orthorhombic Pd4Ga (Cmmm) by HSE06 (remark: without LO-TO splitting) → highest optical phonon frequency at Γ 235 cm⁻¹
BSe (R-3m) by PET-OMAD-S+D3(BJ) (machine-learned potential) (remark: without LO-TO splitting) → highest optical phonon frequency at Γ 1027 cm⁻¹
anticotunnite Li2S by r²SCAN+D3(BJ) (remark: without LO-TO splitting) → highest optical phonon frequency at Γ 489 cm⁻¹ [observed: Li2S (Fm-3m): highest zone-centre phonon = 373 cm⁻¹ (powder, Raman spectroscopy)]
rhombohedral CdAlBiTe (R3m) by PBEsol (remark: without LO-TO splitting) → highest optical phonon frequency at Γ 294 cm⁻¹
tetragonal MgGeP2 (I-42d) by HISS+SOC (remark: without LO-TO splitting) → highest optical phonon frequency at Γ 407 cm⁻¹
rhombohedral La2RhTe (R-3m) by HSE06 (remark: without LO-TO splitting) → highest optical phonon frequency at Γ 147 cm⁻¹
monoclinic CaTlSbBr2Cl4 (C2), -1.5% uniaxial strain along [001] by PBEsol (remark: without LO-TO splitting) → highest optical phonon frequency at Γ 236 cm⁻¹
trigonal Mg2HgZn3Te6 (P3m1), on the lattice of Cd2HgZn3Te6 by PBEsol (remark: without LO-TO splitting) → highest optical phonon frequency at Γ 280 cm⁻¹
monoclinic TiPt2S3Se3 (Cm), -2.25% biaxial strain in the (001) plane by rVV10 (remark: without LO-TO splitting) → highest optical phonon frequency at Γ 388 cm⁻¹
HfTiB4 (P6/mmm) by PET-OMAD-S (machine-learned potential) (remark: without LO-TO splitting) → highest optical phonon frequency at Γ 819 cm⁻¹
tetragonal zircon BiVO4, +4.5% uniaxial strain along [001] by PBEsol (remark: without LO-TO splitting) → highest optical phonon frequency at Γ 851 cm⁻¹ [observed: unstrained BiVO4 (I41/amd): highest zone-centre phonon = 858 cm⁻¹ (Raman)]
NiAs-type ScTe, +3% uniaxial strain along [11-20] by HSE06 (remark: without LO-TO splitting) → highest optical phonon frequency at Γ 212 cm⁻¹
monoclinic Sn3S2Se4 (Cm), +1% biaxial strain in the (001) plane by rVV10 (remark: without LO-TO splitting) → highest optical phonon frequency at Γ 272 cm⁻¹
triclinic CuHSe (P-1) by r²SCAN+D3(BJ) (remark: without LO-TO splitting) → highest optical phonon frequency at Γ 4285 cm⁻¹
trigonal W3MoS4Te4 (P3m1), -1% biaxial strain in the (0001) plane by rVV10 (remark: without LO-TO splitting) → highest optical phonon frequency at Γ 396 cm⁻¹
tetragonal BaPtZnAl2 (I4mm) by PBEsol (remark: without LO-TO splitting) → highest optical phonon frequency at Γ 274 cm⁻¹
orthorhombic RhPt2Zn (Cmmm), -4.5% biaxial strain in the (001) plane by HSE06 (remark: without LO-TO splitting) → highest optical phonon frequency at Γ 259 cm⁻¹
orthorhombic ZnRuGa (Pmmm), on the lattice of MgRuGa by SevenNet-l3i5 (machine-learned potential) (remark: without LO-TO splitting) → highest optical phonon frequency at Γ 268 cm⁻¹
tetragonal Y2BiO2 (I4/mmm), +2.4% biaxial strain in the (100) plane by PBEsol (remark: without LO-TO splitting) → highest optical phonon frequency at Γ 531 cm⁻¹
B5N4P (I-4), +2.4% uniaxial strain along [001] by r2SCAN (remark: without LO-TO splitting) → highest optical phonon frequency at Γ 1059 cm⁻¹
trigonal K2AgIrH6 (P-3m1) by PBEsol0+SOC (remark: without LO-TO splitting) → highest optical phonon frequency at Γ 2022 cm⁻¹
orthorhombic YGe3 (Cmcm) by PBEsol (remark: without LO-TO splitting) → highest optical phonon frequency at Γ 252 cm⁻¹
tetragonal In2Ga5P7 (I-4m2) by r2SCAN (remark: without LO-TO splitting) → highest optical phonon frequency at Γ 379 cm⁻¹
orthorhombic CsRb2AuF4 (Imm2) by r2SCAN (remark: without LO-TO splitting) → highest optical phonon frequency at Γ 330 cm⁻¹
ZrTiZn (I4mm), on the lattice of ZrTiAg by r2SCAN (remark: without LO-TO splitting) → highest optical phonon frequency at Γ 224 cm⁻¹
D022 NbPd3, -0.5% biaxial strain in the (110) plane by PET-OMat-S (machine-learned potential) (remark: without LO-TO splitting) → highest optical phonon frequency at Γ 202 cm⁻¹
hexagonal YZrPt4Al2 (P-6m2) by PET-OMat-S (machine-learned potential) (remark: without LO-TO splitting) → highest optical phonon frequency at Γ 305 cm⁻¹
tetragonal ordered PdIn0.5Ga0.5 (P4/mmm) by optB88-vdW (remark: without LO-TO splitting) → highest optical phonon frequency at Γ 164 cm⁻¹
tetragonal ordered GeS0.5Te0.5 (I-42d) by PBEsol (remark: without LO-TO splitting) → highest optical phonon frequency at Γ 200 cm⁻¹
rhombohedral CuAl4Si (R-3m) by PET-OMat-S (machine-learned potential) (remark: without LO-TO splitting) → highest optical phonon frequency at Γ 311 cm⁻¹
hexagonal WCo5 (P-62m), on the lattice of CuCo5 by EAM (force field) (remark: without LO-TO splitting) → highest optical phonon frequency at Γ 336 cm⁻¹
tetragonal ZnTl2SnAs4 (I-42m) by PBEsol (remark: without LO-TO splitting) → highest optical phonon frequency at Γ 218 cm⁻¹